## Sn2Ge2SSe7 in P1, Al substituting for Ge (next to 6 Se), 1 in 4
HSE06+D3(BJ) results
calculated largest gap near E_F: 0.490 eV
calculated energy separation between the highest filled and lowest empty states: 0.000 eV

## ordered Mg₀.₅Zn₀.₅O in Pmc2₁, P substitutional on O (next to 3 Mg and 1 Zn), substitution level 1/16
r²SCAN results
calculated largest gap near E_F: 0.435 eV
calculated energy separation between the highest filled and lowest empty states: 0.435 eV
experiment: Mg0.5Zn0.5O (alloy): band gap 4.5 eV (film)

## ZnBa₂Se₃ in Pnma, neutral Se self-interstitial, periodic cell with 48 atoms
r2SCANh results
calculated largest gap near E_F: 2.187 eV
calculated energy separation between the highest filled and lowest empty states: 2.187 eV

## Al₂Ga₅P₄As₃ in R3m
mTASK results
calculated largest gap near E_F: 2.273 eV
calculated energy separation between the highest filled and lowest empty states: 2.273 eV

## VCsS₂O₈ in P3̄
HISS results
remark: doubtful
calculated largest gap near E_F: 4.652 eV

## Al₆GaP₆As in R3m, neutral P vacancy defect (site 2 of 6), periodic cell with 42 atoms
HSE06 results
remark: doubtful
calculated largest gap near E_F: 0.702 eV
net spin magnetisation per cell: 0.500 μ_B
largest on-site spin moment: 0.054 μ_B

## hexagonal GeSb₄Te₇, C substitutional on Ge, substitution level 1/4
rVV10 results
calculated largest gap near E_F: 0.217 eV
calculated energy separation between the highest filled and lowest empty states: 0.217 eV
experiment: GeSb4Te7 (amorphous): optical gap 0.5 eV (film, optical transmission)

## GaAl3N4 in P-1
SCAN results
calculated largest gap near E_F: 3.745 eV
calculated energy separation between the highest filled and lowest empty states: 3.745 eV
experiment: Al0.75Ga0.25N (alloy, wurtzite, P63mc): band gap 5.25 eV (film, 300 K, deep-UV photoluminescence)

## B1 YN
DD-RSH-CAM results
calculated largest gap near E_F: 1.132 eV
calculated energy separation between the highest filled and lowest empty states: 1.132 eV
experiment: band gap 1.5 eV

## ZrCs₂Br₅I in I4mm
revM06 results
calculated largest gap near E_F: 5.015 eV
calculated energy separation between the highest filled and lowest empty states: 5.015 eV

## WO₃ in P4̄2₁m
HSE06 results
calculated largest gap near E_F: 2.378 eV
calculated energy separation between the highest filled and lowest empty states: 2.378 eV
experiment: WO3 (γ, monoclinic I): band gap 2.6 eV (298 K)

## CuAs₇PS₇Br in P2₁/c, Cl substitutional on Br, substitution level 1/4
HSE12 results
calculated largest gap near E_F: 2.943 eV
calculated energy separation between the highest filled and lowest empty states: 2.943 eV